First-principles data

Within HSE06, HfTaNbWC4 (Cm) (-1.5% uniaxial strain along [001]) is found to have a DOS near EF (about ±0.2 eV) of 0.242 states/eV per atom, an E(ε) − E(0) of 4.320 meV atom⁻¹ and a uniaxial stress (+ tensile, − compressive) of -8.299 GPa.

Within vdW-DF2, MnCu4Hg5 (P4/mmm, tetragonal) is found to have a DOS near EF (about ±0.2 eV) of 0.371 states/eV per atom, a degree of spin polarisation around EF of -26.06 % and a largest local magnetic moment (spin contribution) of 3.870 μB.

Within r²SCAN, In2SnN (P6_3/mmc, hexagonal) is found to have a DOS near EF (about ±0.2 eV) of 0.458 states/eV per atom.

Pd7Cu (Fm-3m) was studied in PBEsol, where its DOS near EF (about ±0.2 eV) equals 1.641 states/eV per atom, its G_VRH equals 57.96 GPa, its VRH Young's modulus equals 158.5 GPa, its C11 equals 243.7 GPa, its C12 equals 176.3 GPa and its C44 equals 83.29 GPa.

BaCo6As2 (P4/mmm, tetragonal) was studied in PBEsol, where its DOS near EF (about ±0.2 eV) equals 1.085 states/eV per atom, its degree of spin polarisation around EF equals -26.38 %, its largest local magnetic moment (spin contribution) equals 1.719 μB, its MAE per atom (> 0 for easy axis) equals -0.006 meV atom⁻¹, its Ku equals -0.066 MJ/m³ and its element-resolved orbital moment for the most magnetic element equals 0.045 μB.

Within PBEsol, L21 TaCo2Al (+2% (110) biaxial strain, out-of-plane dimension fixed) is found to have a DOS near EF (about ±0.2 eV) of 0.411 states/eV per atom, an average vF of 2.926 10⁵ m/s, a degree of spin polarisation around EF of 23.94 %, a largest local magnetic moment (spin contribution) of 1.003 μB, a MAE per atom (> 0 for easy axis) of -0.023 meV atom⁻¹ and a Ku of -0.275 MJ/m³. Experimentally, unstrained TaCo2Al (Fm-3m) has an ordered moment of 0.75 μB (for Co).

Within WC, U2BiN2 (I4/mmm, tetragonal) is found to have a DOS near EF (about ±0.2 eV) of 1.600 states/eV per atom, a degree of spin polarisation around EF of 96.29 % and a largest local magnetic moment (spin contribution) of 1.364 μB.

CuGa2Te4 (P-42m, tetragonal) was studied in LDA, where its DOS near EF (about ±0.2 eV) equals 0.498 states/eV per atom.

Within LDA, VAg6In (P4/mmm) (remark: not the ground state) is found to have a DOS near EF (about ±0.2 eV) of 0.612 states/eV per atom, a degree of spin polarisation around EF of 26.57 % and a largest local magnetic moment (spin contribution) of 2.304 μB.

Within HSEsol, Ru3RhCo6 (P3m1, trigonal) (+1.5% axial strain in the [1-100] direction) (remark: doubtful) is found to have a DOS near EF (about ±0.2 eV) of 0.465 states/eV per atom.

Mg3Y4Ag (P4/mmm, tetragonal) (-1.5% (110) biaxial strain, out-of-plane dimension fixed) was studied in PBEsol, where its DOS near EF (about ±0.2 eV) equals 1.028 states/eV per atom, its E(ε) − E(0) equals 4.624 meV atom⁻¹ and its mean in-plane stress (negative in compression) equals -1.914 GPa.

Within PBEsol, Ca2Pt2In (C2/c, monoclinic) (under biaxial strain of +1% in the (100) plane) is found to have a DOS near EF (about ±0.2 eV) of 0.354 states/eV per atom, an E(ε) − E(0) of 1.532 meV atom⁻¹ and a mean in-plane stress (negative in compression) of 1.093 GPa.

Within HSE06, Li2RhGa (F-43m, cubic) (+2.4% (001) biaxial strain, out-of-plane dimension fixed) is found to have a DOS near EF (about ±0.2 eV) of 0.279 states/eV per atom, an average vF of 9.307 10⁵ m/s, an E(ε) − E(0) of 7.318 meV atom⁻¹ and a mean in-plane stress (negative in compression) of 3.879 GPa.

Within PBEsol, hcp cobalt metal is found to have a DOS near EF (about ±0.2 eV) of 0.851 states/eV per atom, a degree of spin polarisation around EF of -62.50 % and a largest local magnetic moment (spin contribution) of 1.552 μB. Experiment gives Co (P63/mmc) an ordered moment of 1.71 μB (powder, for Co).

Within rev-vdW-DF2, NbW8 (I4/mmm, tetragonal) is found to have a DOS near EF (about ±0.2 eV) of 0.431 states/eV per atom.

Within BEEF-vdW, CuInSn6 (R-3, rhombohedral) (-3.6% axial strain along [1-100] at fixed cross-section) is found to have a DOS near EF (about ±0.2 eV) of 0.504 states/eV per atom.

Fe5Ga2Al (I4/mmm, tetragonal) (ferromagnetic) was studied in r²SCAN (remark: doubtful: it relaxed to a cell whose proportions differ from the given one's by over 8%), where its DOS near EF (about ±0.2 eV) equals 0.537 states/eV per atom, its degree of spin polarisation around EF equals -36.29 % and its largest local magnetic moment (spin contribution) equals 2.720 μB.

Fe5Ga2Si (I4/mmm, tetragonal) (+1.5% (001) biaxial strain, out-of-plane dimension fixed) was studied in r²SCAN, where its DOS near EF (about ±0.2 eV) equals 0.938 states/eV per atom, its degree of spin polarisation around EF equals -53.64 % and its largest local magnetic moment (spin contribution) equals 2.602 μB.

Within vdW-DF-cx, NbSnS2Se2 (P-3m1, trigonal) (under biaxial strain of -0.5% in the (0001) plane) is found to have a DOS near EF (about ±0.2 eV) of 0.373 states/eV per atom.

FeNiAl2 (P4/mmm, tetragonal) was studied in LDA, where its DOS near EF (about ±0.2 eV) equals 0.577 states/eV per atom and its average vF equals 3.099 10⁵ m/s.

Within PBEsol, Sn2Si5C (P3m1, trigonal) is found to have a DOS near EF (about ±0.2 eV) of 0.288 states/eV per atom.

Within HSE06, Cu4NiSn (C2, monoclinic) (with the lattice vectors of Cu4AuSn) is found to have a DOS near EF (about ±0.2 eV) of 0.256 states/eV per atom.

Within HSE06, MgLa3N (Pmmm) is found to have a DOS near EF (about ±0.2 eV) of 0.800 states/eV per atom, a G_VRH of 25.17 GPa, a VRH Young's modulus of 62.90 GPa, a Hill-averaged Poisson ratio of 0.249, a longitudinal wave velocity of the polycrystalline aggregate of 3.765 km s⁻¹ and a polycrystalline shear wave velocity of 2.175 km s⁻¹.

Within HSE06, NiAs-type vanadium(II) sulfide is found to have a DOS near EF (about ±0.2 eV) of 0.553 states/eV per atom.